We ran HSE06 on CoNiAs (F-43m) and found that its density of states within about 0.4 eV of the Fermi energy is 0.421 states/eV per atom.

When CsPO3 (caesium metaphosphate) (Pnma) is calculated with DD-RSH-CAM, the computed largest gap near E_F is 9.735 eV and the computed gap between the highest occupied and lowest unoccupied levels is 9.735 eV.

We ran PBEsol on Ba4PdAu3 (Pmm2) and found that its density of states within about 0.4 eV of the Fermi energy is 0.642 states/eV per atom.

We ran LDA on TiRuBi2O8 (Amm2) and found that its density of states within about 0.4 eV of the Fermi energy is 0.386 states/eV per atom.

We ran mBEEF on Cl substituting for P in Y6SbP2Se3 (P-1) (1 in 6) and found that its density of states within about 0.4 eV of the Fermi energy is 0.349 states/eV per atom.

When CuAgCr2Sn2Se8 (Imm2) is calculated with LDA (remark: doubtful: it includes the strain energy of another functional's geometry), the heat of formation is -0.30 eV per atom.

When Si on the O site (3-fold site) in wolframite-type zinc tungsten oxide (1-in-16 replacement) is calculated with vdW-DF3-opt1 (remark: doubtful), the computed largest gap near E_F is 1.374 eV.

When oP10-chromium tetraboride(001) surface (7.1 Å thin film) is calculated with LDA (remark: doubtful: it includes the strain energy of another functional's geometry), the surface energy σ is 3.63 J/m2.

We ran HSE06@PBE on Li3BiO4 (P2/c) (remark: doubtful) and found that its computed largest gap near E_F is 3.129 eV.

When TaW2MoSi8 (C2/m) is calculated with HSE06, the density of states within about 0.4 eV of the Fermi energy is 0.169 states/eV per atom.

When Li on the Pd site (site 2 of 5) in ScNbPd14 (P4/mmm) (1-in-28 replacement) is calculated with r2SCAN+SOC, the density of states within about 0.4 eV of the Fermi energy is 0.862 states/eV per atom.

When Ga on the Ge site in GeSi5 (Amm2) (1-in-12 replacement) is calculated with HSE06 (remark: doubtful: it includes the strain energy of another functional's geometry), the substitution energy is 0.61 eV.

We ran PBEsol on Ge3C2(110) surface (Imm2) (11.4 Å thin film) (remark: doubtful: the gap is so narrow that the bands may be crossed or inverted) and found that its computed E_gap is 0.14 eV.

We ran HSE06 on Cu3Nb2O8 (P-1) (remark: not the ground state) and found that its computed gap between the highest occupied and lowest unoccupied levels is 2.868 eV and its largest atomic spin magnetic moment is 0.761 μ_B. Experimentally, Cu3Nb2O8 (P-1) has an ordered moment of 0.89 μB (triclinic, polar helicoidal magnetic phase, powder, for Cu, 1.6 K).

When a neutral Sn antisite on the Ge site in La2Cu2GeSn (P-6m2) (24-atom host supercell, chemical potentials taken from the elemental phases) is calculated with HSE06 (remark: doubtful: it includes the strain energy of another functional's geometry), the E_form is 0.18 eV.

We ran RS-DDH on a neutral Cd interstitial in MgCd5S6 (R3) (simulation box of 24 atoms) and found that its computed largest gap near E_F is 1.998 eV and its computed gap between the highest occupied and lowest unoccupied levels is 1.998 eV.

When a neutral Te interstitial in Zn4SeTe3 (P-43m) (32-atom host supercell, chemical potentials taken from the elemental phases) is calculated with MS1 (remark: doubtful: it includes the strain energy of another functional's geometry), the E_form is 2.26 eV.

We ran HSE06 on the neutral Xe interstitial in Sr4AuZn3 (Pmm2) (32-atom host supercell, chemical potentials taken from the elemental phases) (remark: doubtful: it includes the strain energy of another functional's geometry) and found that its E_form is 3.32 eV.

We ran HSE06 on a neutral vacancy on the Sb sublattice (site 2 of 4) in In3Ga4Sb7 (I-4m2) (simulation box of 28 atoms) and found that its computed gap between the highest occupied and lowest unoccupied levels is 0.000 eV.

When Sn3Si4Ge7 (Imm2) is calculated with LDA, the computed gap between the highest occupied and lowest unoccupied levels is 0.000 eV.

We ran HSE06 on Li2CaI4 (C2/m) and found that its heat of formation is -1.61 eV per atom.

When RhNiCu2 (C2/m) is calculated with PBEsol, the density of states within about 0.2 eV of the Fermi energy is 1.246 states/eV per atom, the ⟨v_F⟩ is 2.625 10⁵ m/s, the Hill shear modulus is 81.10 GPa, the polycrystalline Young's modulus (Hill) is 215.9 GPa, the ν_VRH is 0.331 and the aggregate compressional wave velocity V_P is 5.604 km s⁻¹.

We ran PET-OMat-S (machine-learned potential) on Nb5TiC6 (C2/m) and found that its heat of formation is -0.60 eV per atom.

When Br substituting for O (4-fold site) in bridgmanite (MgSiO3) (Pnma) (1 in 24) is calculated with vdW-DF2 (remark: doubtful: it includes the strain energy of another functional's geometry), the substitution energy is 10.64 eV.